Calculations on Sn2HgSe3 in P-3m1 with PET-OMat-S (machine-learned potential) (remark: without LO-TO splitting) yield a top zone-centre optical mode of 162 cm^-1.
Calculations on CaMn2Ge2 in I4/mmm with DFT-LDA yield a magnetic moment of 0.7 Bohr magnetons per atom.
Calculations on Li2AgSn in F-43m (P = 20 GPa) with RPBE yield a calculated bandgap of 0.0 eV.
With DFT-LDA, we obtain for SnMoS4 in P-6m2 (remark: doubtful: the gap is so narrow that the bands may be crossed or inverted) a calculated direct band gap of 1.157 eV.
Calculations on InGa3N4 in P3m1 (-3% axial strain in the [0001] direction) with DFT (PBEsol) yield an average volume per atom of 12 Å³ per atom.
With optB88-vdW, we obtain for rock-salt NbC in Fm-3m an average volume per atom of 11 Å³ per atom. Measurements on NbC (Fm-3m) find a volume of 11.16 Å³/atom (diffraction).
Calculations on LuYAl2O6 in Pmma (Pmma order with 33% unlike pairs) with HSE06 hybrid DFT yield a calculated bandgap of 6.2 eV.
With DFT (PBEsol), we obtain for Ga2AlInAsP3 in Cm a formation energy from the elements of -0.4 eV per atom.
With SCAN, we obtain for RuPt2Ni in P4/mmm (-1.2% axial strain in the [110] direction) an average volume per atom of 13 Å³ per atom.
Calculations on BaCuAlH6 in F-43m with PET-OMat-S (machine-learned potential) yield a lowest zone-center optical phonon frequency (negative if imaginary) of 104.1 cm^-1.
Calculations on cinnabar-type HgTe with PW91 yield a calculated direct band gap of 0.614 eV. Experimentally, HgTe (F-43m) has a band gap of 0 eV (a semimetal, at an unstated temperature).
Calculations on K2CoNiO4 in P-3m1 with rSCAN yield a magnetic moment of 0.6 Bohr magnetons per atom.
Calculations on FeCo2Pt in Cm (+0.75% axial strain in the [001] direction) with SevenNet-l3i5 (machine-learned potential) yield an average volume per atom of 12 Å³ per atom.
With DFT (PBE), we obtain for a sheet of WTaSTe3 a density of states N(E) averaged over approximately EF ± 0.2 eV of 0.389 states/eV per atom and a mean 2D Young's modulus of 87.76 N/m.
Calculations on cubic diamond (C) with PW91 yield a calculated direct band gap of 5.651 eV. Experimentally, C (Fd-3m) has a smallest direct gap of 7.4 eV (diamond, single crystal, 300 K, type IIa, optical).
Calculations on CuAu-ordered GaAlN2 in P-4m2 (-1% axial strain in the [001] direction) with DFT (PBEsol) yield a strain averaged over the two transverse directions of 0.356 %.
Calculations on Zn3InAlO6 in R3m (-3.6% axial strain in the [1-100] direction) with r2SCAN meta-GGA yield an average volume per atom of 11 Å³ per atom.
Calculations on PtPdFe2 in C2/m with WC yield a magnetic moment of 1.6 Bohr magnetons per atom.
Calculations on Ga3PO7 in R3m ((0001) biaxial strain, ε = +2%) with HSE06@PBE yield a calculated direct band gap of 4.629 eV.
Calculations on PtPd3CuAl3 in P4mm ((100) biaxial strain, ε = -1.2%) with SevenNet-0 (machine-learned potential) yield a strain energy of 0.636 meV/atom and a mean in-plane stress (negative in compression) of -0.615 GPa.
Calculations on Pb3Sn2Se2Te3 in I4mm with r2SCAN meta-GGA yield a directionally averaged hole effective mass (harmonic mean) of 0.132 mₑ.
Calculations on Sb2AsPO10 in C2 (+0.75% axial strain in the [001] direction) with DFT (PBE) yield a strain energy of 0.398 meV/atom and an applied uniaxial stress (σ > 0 for tension) of 1.624 GPa.
Calculations on Fe2PtCo in Pmmm with SCAN yield a density of states N(E) averaged over approximately EF ± 0.2 eV of 0.669 states/eV per atom, a Fermi-surface average of vF of 4.213 10⁵ m/s, a DOS spin polarization near EF of -57.65 % and a largest on-site spin moment of 3.015 μ_B.
Calculations on WCoAs in P4/nmm (in the MnCoAs lattice) with DFT-LDA yield a density of states N(E) averaged over approximately EF ± 0.2 eV of 0.912 states/eV per atom, a DOS spin polarization near EF of 3.85 % and a largest on-site spin moment of 0.142 μ_B.
Calculations on WMo3Se5Te3 in P3m1 with rev-vdW-DF2 yield a directionally averaged hole effective mass (harmonic mean) of 1.367 mₑ.
Calculations on B4N3P in Pmm2 with PET-MAD-S 1.6 (machine-learned potential) yield an average volume per atom of 7 Å³ per atom.
Calculations on Mg3Sb2 in P-3m1 ((0001) biaxial strain, ε = -1.5%) with MACE-MPA-0+D3(BJ) (machine-learned potential) yield a lowest zone-center optical phonon frequency (negative if imaginary) of 72.43 cm^-1.
Calculations on Ru2HgSi in P4/mmm (under uniaxial strain of +2.4% in the [110] direction, other dimensions fixed) with PET-MAD-S 1.6 (machine-learned potential) yield a strain energy of 7.411 meV/atom and an applied uniaxial stress (σ > 0 for tension) of 6.477 GPa.
Calculations on Al4PAsSb2 in P3m1 with PET-MAD-S 1.6 (machine-learned potential) yield a Hill shear modulus of 33.52 GPa, a Hill Young's modulus EH of 84.98 GPa, an elastic stiffness c11 of 106.1 GPa, an elastic stiffness c12 of 41.19 GPa, an elastic stiffness c13 of 30.49 GPa and an elastic stiffness c33 of 132.4 GPa.
With DFT (PBE), we obtain for Mg10AlBi in C2 a mass density of 2.890 g/cm^3, an average nearest-neighbor distance of 3.109 Å, a lattice parameter b of 5.479 Å and an avg. NN distance at the Al site (12 neighbors) of 3.140 Å.
With PBEsol0, we obtain for Cd2HgSe3 in P3m1 a calculated direct band gap of 0.996 eV.
Calculations on a sheet of W2TeSe3 with r2SCAN meta-GGA (remark: doubtful) yield an ionisation energy of 5.4 eV.